Simulation summary

* orthorhombic cesium peroxide (Cs2O2) in Immm: r2SCAN+rVV10 average volume per atom 25.4 Å3/atom; vs expt.: volume 26.11 Å³/atom (diffraction)
* LuCo3O6 in Cmcm: r²SCAN average volume per atom 10.5 Å3/atom
* cubic germanium tetrachloride (GeCl4) in I-43m: r2SCAN+rVV10 average volume per atom 33.3 Å3/atom; vs expt.: GeCl4 (P21/c): volume 29.76 Å³/atom (193 K, diffraction)
* orthorhombic ScTeCl in Pmmn: r²SCAN average volume per atom 29.9 Å3/atom
* orthorhombic Ti2H in Pmmm: r²SCAN average volume per atom 12.6 Å3/atom
* orthorhombic CdYCsSe3 in Cmcm: r2SCAN+rVV10 average volume per atom 31.1 Å3/atom; vs expt.: volume 30.91 Å³/atom (153 K, diffraction)
* Li8PbO6 in R-3: HSE06 average volume per atom 9.1 Å3/atom; vs expt.: volume 9.24 Å³/atom (diffraction)
* orthorhombic Si2SeCl2 in Cmcm: r2SCAN+D4 average volume per atom 27.5 Å3/atom
* Ba2SrSi in P4/nmm: r²SCAN average volume per atom 44.4 Å3/atom
* tetragonal PdP4S5 in P42/mnm: r2SCAN+rVV10 average volume per atom 24.7 Å3/atom
* Ti2Tc in I4/mmm: GGA-PBEsol average volume per atom 15.2 Å3/atom
* tetragonal K5Sb2Br in I4/mcm: r2SCAN+rVV10 average volume per atom 36.8 Å3/atom
* La2Au2In in P4/mbm: r²SCAN average volume per atom 26.8 Å3/atom
* orthorhombic In2IBr in Amm2: r2SCAN+rVV10 average volume per atom 33.7 Å3/atom
* rhombohedral La2GeBr2 in R-3m: r2SCAN+D4 average volume per atom 34.0 Å3/atom
* NbO2Cl in P21/m: r2SCAN+rVV10 average volume per atom 18.2 Å3/atom
* orthorhombic VTiP in Pnma: r²SCAN average volume per atom 13.4 Å3/atom
* Pb2(PF6)F3 in P321: r2SCAN+rVV10 average volume per atom 15.3 Å3/atom
* NaLa3S4 in Pm-3m: r2SCAN+rVV10 average volume per atom 24.9 Å3/atom
* monoclinic ZrCaNI3 in P21/c: r2SCAN+rVV10 average volume per atom 31.9 Å3/atom
* rhombohedral V6ON in R-3, spin-paired calculation: r²SCAN average volume per atom 11.3 Å3/atom
* monoclinic TlKO in Cm: r²SCAN average volume per atom 24.0 Å3/atom; vs expt.: TlKO (C2/m): volume 23.41 Å³/atom (diffraction)
* Na3Sc7S12 in C2/m: r²SCAN average volume per atom 20.8 Å3/atom
* hexagonal In3PO4 in P63: r2SCAN+rVV10 average volume per atom 17.2 Å3/atom